DFT results

We ran SCAN on zircon-type yttrium chromate(V) and found that its enthalpy of formation is -2.86 eV per atom.
We ran r2SCANh on rubidium tetrachlorocuprate (Cmce, orthorhombic) and found that its spin moment per Cu atom is 0.63 μB.
We ran B3LYP on tungsten oxytetrafluoride (P$\bar{1}$, triclinic) (remark: it relaxed far from the starting structure) and found that its calculated band-gap energy is 6.77 eV.
When α-tungsten monoboride (I4$_{1}$/amd, tetragonal) is calculated with revPBE, the atomic volume is 10.6 Å³ per atom. Experiment gives WB (I41/amd) a volume of 10.27 Å³/atom (diffraction).
We ran HSEsol on CrAs (Pnma) and found that its spin moment per Cr atom is 3.01 μB and its spin moment per As atom is 0.00 μB. As measured, CrAs (Pnma) has an ordered moment of 1.7 μB (MnP type, for Cr).
When anglesite (PbSO4) (Pnma) is calculated with BLYP, the atomic volume is 15.0 Å³ per atom.
We ran HSEsol on TlCr5Se8 (C2/m) and found that its magnetic moment per atom is 1.07 μ_B/atom.
We ran HSE06+D3 on hexagonal lanthanum bromide and found that its cell length a is 7.831 Å and its unit-cell edge length c is 4.484 Å. As measured, it has a = 7.965, c = 4.512 Å.
We ran BEEF-vdW on thallium(I) oxide (R$\bar{3}$m, rhombohedral) and found that its atomic volume is 26.4 Å³ per atom. Experimentally, Tl2O (R-3m) has a volume of 22.51 Å³/atom (diffraction).
When Na$_{3}$WO$_{4}$Cl (P4/nmm, tetragonal) is calculated with vdW-DF2, the atomic volume is 17.2 Å³ per atom. When it is measured, the volume is 16.83 Å³/atom (293 K, diffraction).
When scheelite-type potassium periodate is calculated with B3LYP, the calculated direct gap E$_{g}$^dir is 4.62 eV.
We ran RPA on ScCu$_{2}$ (I4/mmm, tetragonal) (based on the r2SCAN crystal structure) and found that its enthalpy of formation is -0.26 eV per atom.